DFT results

Within LDA, a (10-11)-cut slab of strontium oxide (SrO) (thickness ~15 Å, S replacing the outermost O atoms) is found to have an EA of 5.34 eV. the M'-type ytterbium tantalate(010) surface (film 16.0 angstroms in thickness) was studied in PBEsol (remark: 4f levels left out), where its EA equals 3.72 eV. Within rVV10, ordered Al0.75Ga0.25SnTe in Pm, No. 6 is found to have a Ga–neighbour distance averaged over the 4 closest atoms of 2.782 Å and an Al–neighbour distance averaged over the 4 closest atoms of 2.747 Å. Within r2SCAN, ordered YGa1.5Sc0.5N3 in C2, No. 5 (remark: doubtful: the cell and its end members may not have kept one structure) is found to have an E_mix (ref. Y5ScN6 and Ga5ScN6, both C2/m) of 101.5 meV atom⁻¹. the MnRhTe(110) surface in F-43m, No. 216 (film 8.6 angstroms in thickness) was studied in HSEsol, where its net magnetization equals 1.37 μB per atom. Experiment gives Al0.75Ga0.25N (alloy, wurtzite, P63mc) a band gap of 5.25 eV (film, 300 K, deep-UV photoluminescence). ordered Al0.75Ga0.25N in P3m1, No. 156 was studied in HSE06, where its theoretical largest energy gap near the Fermi level equals 4.746 eV and its theoretical gap between the highest occupied and lowest unoccupied levels equals 4.746 eV. When MgGeP2 (sphalerite, F-43m) is measured, the band gap is 2.0 eV. magnesium germanium phosphide (MgGeP2) in I-42d, No. 122 was studied in r2SCAN, where its theoretical largest energy gap near the Fermi level equals 1.736 eV and its theoretical gap between the highest occupied and lowest unoccupied levels equals 1.736 eV. MnBi2GeS6 in R3, No. 146 was studied in PBEsol (remark: not the ground state), where its highest spin magnetic moment among all atomic sites equals 2.718 μB. the Ti3In2(10-11) surface in R-3m, No. 166 (film 11.7 angstroms in thickness) was studied in PBEsol, where its surface energy equals 1.65 J m⁻². the CaMgPt2Al2(10-10) surface in P-3m1, No. 164 (film 3.8 angstroms in thickness) was studied in MS-B86bl (remark: doubtful: it includes the strain energy of another functional's geometry), where its surface energy equals 1.58 J m⁻². Y substituting for La (YLa) (site 3 of 5) in ordered La3In0.75Al0.25 in P4/mmm, No. 123 (1 out of 24) was studied in r2SCAN, where its DOS within ~0.4 eV of E_F equals 1.164 states/eV per atom. A neutral Al monovacancy (VAl) (site 3 of 3) in TiRh6Al5 in Cmmm, No. 65 (36-atom cell, μ_i = μ_i(pure element)) was studied in HSE06 (remark: doubtful: it includes the strain energy of another functional's geometry), where its E_form equals 2.05 eV. Within HSE06, the Fe3Pt2Ni(100) surface in C2/m, No. 12 (film 6.4 angstroms in thickness) is found to have a net magnetization of 1.92 μB per atom. Within r2SCAN, a (100)-oriented surface of potassium trifluoroargentate(II) (KAgF3) in Pnma, No. 62 (film 12.3 angstroms in thickness) is found to have a surface energy of 0.31 J m⁻². A neutral Al monovacancy (VAl) in Pt6PdAl in P4/mmm, No. 123 (32-atom supercell) was studied in r2SCAN, where its DOS within ~0.4 eV of E_F equals 0.961 states/eV per atom. Within PBEsol, Sc7P3 in P63mc, No. 186 is found to have a DOS within ~0.4 eV of E_F of 0.996 states/eV per atom. the Ni2CuAl2(11-20) surface in R3m, No. 160 (film 5.3 angstroms in thickness) was studied in r2SCAN, where its surface energy equals 1.73 J m⁻². Within HSE06, Ag2MnSnBr6 in R-3 is found to have a theoretical energy band gap of 3.21 eV. A 2D sheet of BiSb2GaTe6 in Cm, No. 8 (3 ML) was studied in HSE06+D3, where its theoretical energy band gap equals 0.79 eV. Within HSE06, CuCdZn2O4 in P3m1 is found to have a highest spin magnetic moment among all atomic sites of 0.632 μB. Ca3In4O9 in R32, No. 155 was studied in PBEsol, where its V/N equals 13.8 A^3/atom. Within LDA, ZrMoO4 in I41/amd, No. 141 (remark: doubtful: the gap is so narrow that the bands may be inverted) is found to have a hole effective mass (harmonic mean over directions) of 1.967 m_0. P substituting for Te in Y5Te in P4/mmm (1 in 4) was studied in optB88-vdW, where its DOS within ~0.4 eV of E_F equals 1.373 states/eV per atom. Within r2SCAN, a neutral O monovacancy (VO) (site 3 of 3) in Ag2P2O7 in C2/m, No. 12 (33-atom cell, μ_i = μ_i(pure element)) is found to have an E_form of 2.43 eV.